Simulation summary

DFT-PBEsol predicts that tetragonal Cs2PdI6 [#139] (biaxially strained by -0.5% in the (001) plane) (remark: without LO-TO splitting) has a highest phonon wavenumber at q = 0 (without LO–TO splitting) of 212 1/cm.

As measured, Ag (Fm-3m) has a volume of 17.05 Å³/atom (293 K, diffraction). revPBE gives Ag a mean atomic volume of 18.4 Å³/atom.

DFT (LDA) predicts that T2-Ta5B2Si [I4/mcm] has a density of states within about 0.4 eV of the Fermi energy of 0.362 states/eV per atom.

SevenNet-0 (machine-learned potential) predicts that an ultrathin sheet of MoO2 (+1% in-plane biaxial strain) has an E(ε) − E(0) of 1.506 meV per atom and a mean in-plane 2D stress (positive = tensile) of 0.850 N/m.

PBE+D3 gives orthorhombic ordered Sn0.1Ge0.9 [#44] (at a pressure of 2 GPa) a mean atomic volume of 24.2 Å³/atom.

PBE+D3 gives Hg-1223 (HgBa2Ca2Cu3O8) (+1% biaxial strain in (001), no Poisson relaxation) (remark: doubtful: the average over energy may be far from the value at the Fermi level itself, and can even change the other way) a density of states within about 0.4 eV of the Fermi energy of 0.150 states/eV per atom.

DFT-PBEsol gives monoclinic SnGe6SeTe6 [#8] (remark: doubtful: it includes the strain energy of another functional's geometry) an E_f of -0.12 eV per atom.

PBE+D3(BJ) predicts that hexagonal ordered GaSe0.5S0.5 [#187] has a harmonic mean of the directional hole effective masses of 0.297 m0.

SevenNet-l3i5+D3(BJ) (machine-learned potential) predicts that monoclinic InAlSe3 [#8] has a lowest ω_opt(Γ) (< 0 if imaginary) of 34.40 1/cm.

SevenNet-0 (machine-learned potential) predicts that rhombohedral SbIn3O6 [#146] has a c44 of 44.46 GPa, a Poisson's ratio (Voigt–Reuss–Hill average) of 0.344, a polycrystalline P-wave velocity of 5.064 km/s, a polycrystalline transverse sound velocity of 2.470 km/s and a Debye characteristic temperature from elastic data of 345.1 K.

MACE-MPA-0 (machine-learned potential) gives tetragonal ordered SrHf0.5Ti0.5O3 [#87] (remark: without LO-TO splitting) a highest phonon wavenumber at q = 0 (without LO–TO splitting) of 795 1/cm.

vdW-DF gives hexagonal LaAgLi [#187] an E_f of -0.19 eV per atom.

DFT (LDA) predicts that tetragonal PrBiTe2Cl2 [#99] has a magnetic moment of 0.33 μ_B/atom.

PET-OMat-S (machine-learned potential) gives trigonal Co2NiPt3 [#164] a mean atomic volume of 13.5 Å³/atom.

MACE-MPA-0 (machine-learned potential) gives cubic Pb2TiReO6 [#225] a bulk modulus K of 167 GPa.

DFT-PBEsol gives B2 AlCo [Pm-3m] (remark: doubtful) an average Fermi velocity of 2.829 10⁵ m/s.